Simulation summary

Calculations on a two-dimensional crystal of Bi$_3$SbTe$_6$ (biaxial in-plane strain ε = +1.6%) with r²SCAN yield a conduction band minimum below the vacuum level of 4.6 eV.
With PBE+U, we obtain for Mn$_2$Re$_2$O$_7$ [I4$_1$/amd] a net magnetization of 0.0 μB/atom.
With GGA-PBEsol, we obtain for L12 PaIr$_3$ a lowest optical phonon frequency at Γ (imaginary shown as negative) of 130.4 cm⁻¹.
Calculations on MgZnO$_2$ [I-42d] (under biaxial strain of -1% in the (100) plane) with GGA-PBEsol yield a static dielectric constant ε$_0$ of 7.
With GGA-PBE, we obtain for Al4PAs2Sb [R3m] a lattice constant a of 4.098 Å, a lattice constant c of 40.28 Å, a density ρ of 3.491 g/cm^3 and a mean nearest-neighbour (NN) spacing of 2.474 Å.
With HSE, we obtain for LaScAl$_2$O$_6$ [I-42m] a calculated band gap of 4.7 eV.
In experiments on unstrained SiO2 (amorphous, fused silica), the band gap is 8.7 eV. Calculations on SiO2 [P6222] (+4.5% uniaxial strain along [1-100]) with r²SCAN+D4 yield a calculated band gap of 6.0 eV.
Calculations on SrCaF$_4$ [R-3m] (under biaxial strain of +3% in the (0001) plane) with PBE+SOC yield a calculated band gap of 6.9 eV.
With GGA-PBE, we obtain for NbRuB [P-62m] (+3% uniaxial strain along [11-20]) an average transverse strain of -0.929 %.
Calculations on AuSb4 [Ccce] with LAK (remark: doubtful) yield a N(E) within ~0.2 eV of E$_F$ of 0.390 states/eV per atom.
Experimentally, In0.5Ga0.5N (alloy, wurtzite, P63mc) has a band gap of 1.75 eV (film, 295 K, optical absorption). Calculations on InGaN$_2$ [P3m1] with revPBE yield a calculated band gap of 0.2 eV.
Calculations on Ag$_2$CuAl$_2$ [Immm] (under biaxial strain of +1% in the (001) plane) with GGA-PBE yield a lattice constant a of 3.011 Å, a lattice parameter b of 3.963 Å, a lattice constant c of 13.50 Å, a density ρ of 6.870 g/cm^3, a mean nearest-neighbour (NN) spacing of 2.661 Å and a shortest Al–X distance (X in the first shell) of 2.602 Å.